First-principles data

At the r²SCAN level, an Al substitutional on Ga (Al_{Ga}) in tetragonal GaInCa₂N₂ (P4mm, tetragonal) (1 out of 4) shows a substitution energy E_sub of -0.23 eV.
According to LDA, In4Bi3Sb (I4mm) has a density of states within about 0.4 eV of the Fermi energy of 0.341 states/eV per atom.
According to r²SCAN+D3(BJ)-ATM, tetragonal Li₄OBr₂(100) (I4/mmm, tetragonal) (3.9 Å thick) has a theoretical Eg (direct) of 4.635 eV.
According to PET-OMat-S (machine-learned potential), tetragonal Ag₄Au₄Pt (I4/mmm, tetragonal) has a bulk modulus B of 121 GPa.
At the LDA level, orthorhombic AlMnSi (Pnma, orthorhombic) shows a directional harmonic mean hole mass ⟨1/mh*⟩⁻¹ of 1.177 m_e.
In the lab, RbFeS2 (C2/c) shows an ordered moment of 1.83 μB (for Fe, moment slightly tilted from chain axis). At the r²SCAN level, RbFeS2 (C2/m) shows a maximum site-projected spin moment of 3.321 μB.
According to r²SCAN, hexagonal Cu₆La₂Sr (P6/mmm, hexagonal) has a density of states within about 0.2 eV of the Fermi energy of 0.624 states/eV per atom.
According to GGA-PBEsol, the (11-20) surface of RaSr2S3 (P-3m1) (8.7 Å film) has a theoretical Eg (direct) of 2.177 eV.
According to r²SCAN+rVV10, tetragonal Ni₂PtFe(100) (I4̄m2, tetragonal) (3.6 Å thick) has a WF of 4.93 eV.
According to mBEEF, trigonal SnAlO₃(101̄0) (P3̄1m, trigonal) (8.6 Å thick) (remark: doubtful: it includes the strain energy of another functional's geometry) has a surface energy σ of 1.08 J/m².
According to optPBE-vdW, CsK3NiO4 (Cm) has a density of states within about 0.4 eV of the Fermi energy of 0.650 states/eV per atom, a spin polarisation near the Fermi level of -79.07 % and a maximum site-projected spin moment of 0.827 μB.
At the r²SCAN+SOC level, tetragonal Co₉WNb₂ (P4/mmm, tetragonal) shows a density of states within about 0.4 eV of the Fermi energy of 0.790 states/eV per atom.
At the SevenNet-0 (machine-learned potential) level, NbW3Co4Ge4 (Pm) shows a bulk modulus B of 218 GPa.
At the r²SCAN level, tetragonal NbTa₂Si₂ (P4/mbm, tetragonal) shows an average volume per atom of 15.7 Å^3/atom.
At the r²SCAN+D3(BJ) level, Au5Ag6Ga (C2/m) shows a density of states within about 0.4 eV of the Fermi energy of 0.274 states/eV per atom.
According to MACE-MPA-0 (machine-learned potential), a Ta substitutional on Hf (Ta_{Hf}) in rhombohedral Ti₂ZrHfN₄ (R3̄m, rhombohedral) (1 out of 4) has a substitution energy E_sub of 1.60 eV.
According to r²SCAN, tetragonal In₂PdZr (P4/mmm, tetragonal) has an average volume per atom of 19.7 Å^3/atom.
According to GGA-PBEsol, orthorhombic AlCe(110) (Cmcm, orthorhombic) (20.2 Å thick) has a WF of 2.98 eV.
Experiment gives CsPbBr3 (Pnma) a hole mass of 0.24 m_e (single crystal, angle-resolved photoelectron spectroscopy) and a Young's modulus of 15.8 GPa. According to GGA-PBEsol, CsPbBr3 (Cmcm) has a directional harmonic mean hole mass ⟨1/mh*⟩⁻¹ of 0.586 m_e, a modulus of rigidity (Hill average) of 6.80 GPa, a Hill-averaged Young's modulus of 17.98 GPa, a Hill-averaged Poisson ratio of 0.321, a longitudinal sound speed in the polycrystalline material of 2.235 km s⁻¹ and a vt (polycrystal) of 1.147 km s⁻¹.
At the HSE level, a neutral Cu interstitial in Cs2SnCl4Br2 (I4/mmm) (36-atom cell) shows a theoretical maximum bandgap in the neighbourhood of the Fermi energy of 1.805 eV and a theoretical electronic gap between occupied and empty levels of 0.000 eV.
According to HISS, a (001)-oriented film of SnSr₂ (slab thickness of about 10 Å) has an E_vac − E_VBM of 2.66 eV.
At the HSE level, the (001) surface of FeCu8 (I4/mmm) (5.3 Å film) (remark: not the ground state) shows a theoretical VBM–CBM gap of 0.00 eV.
According to MACE-MPA-0 (machine-learned potential), tetragonal Fe₄VS₄ (I4/m, tetragonal) has an average volume per atom of 13.6 Å^3/atom.
At the r²SCAN+D3(BJ) level, a two-dimensional crystal of monoclinic Al₂Se₅ (C2/m, monoclinic) (1L nanosheet) shows an EA of 3.88 eV.
According to GGA-PBEsol, tetragonal AlCo₈(001) (I4/mmm, tetragonal) (3.5 Å thick) has a surface energy σ of 2.77 J/m².
At the GGA-PBEsol level, MgLa2SnO6 (R-3) shows an average volume per atom of 12.8 Å^3/atom.
According to HSE06+D3(BJ), a neutral Te antisite on the Ga site (Te_{Ga}) (site 4 of 4) in trigonal Ga₄TeS₃ (P3m1, trigonal) (32-atom supercell) has a net μ_spin per cell of 1 μB and a maximum site-projected spin moment of 0.251 μB.
At the GGA-PBEsol level, Ga substituting for Al in L12 TiAl3 (Pm-3m) (1 in 48) shows a substitution energy E_sub of -0.04 eV.
According to M06-SX, orthorhombic MnCuCs₂I₅Cl (Fmm2, orthorhombic) has a maximum site-projected spin moment of 4.409 μB.
According to TASK, tetragonal Pb₂SSe(110) (I4₁/amd, tetragonal) (4.2 Å thick) has an E_vac − E_VBM of 4.87 eV.
At the r²SCAN level, tetragonal Co₂Ti₃(110) (P4/mmm, tetragonal) (4.2 Å thick) (remark: doubtful: two programs disagree under PBEsol) shows a net magnetic moment μ of 0.07 μB/atom.
According to SevenNet-l3i5 (machine-learned potential), an Ag substitutional on Pb (Ag_{Pb}) (site 5 of 6) in monoclinic Pb₆S₂Se₃Te (Pm, monoclinic) (1 out of 12) has a substitution energy E_sub of 1.12 eV.